DFT results

[r²SCAN+rVV10] rhombohedral Sn3Bi2Te2S4 in No. 166: volume = 27.6 Å³/atom
[r²SCAN] Nd3TiSb5 in P63/mcm: volume = 26.9 Å³/atom; vs experiment: volume = 26.08 Å³/atom (295 K, diffraction)
[r²SCAN] rhombohedral Bi2Ba3O8 in No. 166: volume = 18.6 Å³/atom
[r²SCAN] Ag2Au8In in C2/m: volume = 17.8 Å³/atom
[r²SCAN] Fe3NiSi in C2/m: volume = 11.3 Å³/atom
[r²SCAN] hexagonal Ag3Hf5N in No. 193, ISPIN = 1: volume = 17.9 Å³/atom
[r²SCAN] triclinic Sc8Al24CN32 in No. 1, ISPIN = 1: volume = 11.3 Å³/atom
[r²SCAN+U+rVV10] monoclinic Ga2Mn3O8 in No. 12: volume = 10.7 Å³/atom
[r²SCAN] ZrOS in P213: volume = 15.6 Å³/atom; vs experiment: volume = 15.40 Å³/atom (diffraction)
[LDA] tetragonal Ti8GaN4 in No. 87: volume = 11.9 Å³/atom
[r²SCANh] Mg8PbGe7As12P4 in P1: volume = 24.3 Å³/atom
[r²SCAN] kononovite (NaMgSO4F): volume = 11.4 Å³/atom
[r²SCAN+rVV10] tetragonal SnCdCuAgSe4 in No. 82: volume = 25.8 Å³/atom
[HSE06] defect chalcopyrite zinc aluminum selenide: volume = 24.4 Å³/atom; vs experiment: volume = 23.58 Å³/atom (diffraction)
[r²SCAN] triclinic IrZr15O32 in No. 1: volume = 11.8 Å³/atom
[r²SCAN] monoclinic PrSiS3 in No. 14: volume = 22.9 Å³/atom
[r²SCAN] FeZn2 in I4/mmm: volume = 13.1 Å³/atom
[r²SCAN] Zr4Cu2N in Fd-3m: volume = 16.6 Å³/atom
[r²SCAN] orthorhombic Nb3LaO9 in No. 63: volume = 13.4 Å³/atom
[r²SCAN+rVV10] orthorhombic Nd3SbTe2 in No. 71: volume = 31.9 Å³/atom
[r²SCAN] monoclinic Ni2CuO4 in No. 12: volume = 9.7 Å³/atom
[r²SCAN] orthorhombic Mn3B in No. 63: volume = 10.8 Å³/atom
[r²SCAN] CuGeAsS in Pmn21: volume = 20.1 Å³/atom
[r²SCAN+rVV10] Mg2TiN2 in P-3m1: volume = 12.0 Å³/atom
[r²SCAN] CaSc7Hf16N16 in Fmmm: volume = 14.2 Å³/atom
[r²SCAN+rVV10] orthorhombic Ga2Sc in No. 65: volume = 17.5 Å³/atom; vs experiment: Ga2Sc (Imma): volume = 18.06 Å³/atom (diffraction)
[r²SCAN] tetragonal strontium orthostannate (Sr2SnO4) in No. 138: volume = 14.9 Å³/atom
[r²SCAN+rVV10] tetragonal Bi4Ba10O3 in No. 139: volume = 33.8 Å³/atom
[GGA-PBEsol] YCd3 in Cmcm: volume = 22.5 Å³/atom; vs experiment: volume = 23.13 Å³/atom (diffraction)
[r²SCAN] Cs3BP2 in C2/c: volume = 37.3 Å³/atom; vs experiment: volume = 36.78 Å³/atom (diffraction)
[r²SCAN+rVV10] trigonal Sr2BaBr6 in No. 162: volume = 39.2 Å³/atom
[r²SCAN] Sc3As2Se in Immm: volume = 20.5 Å³/atom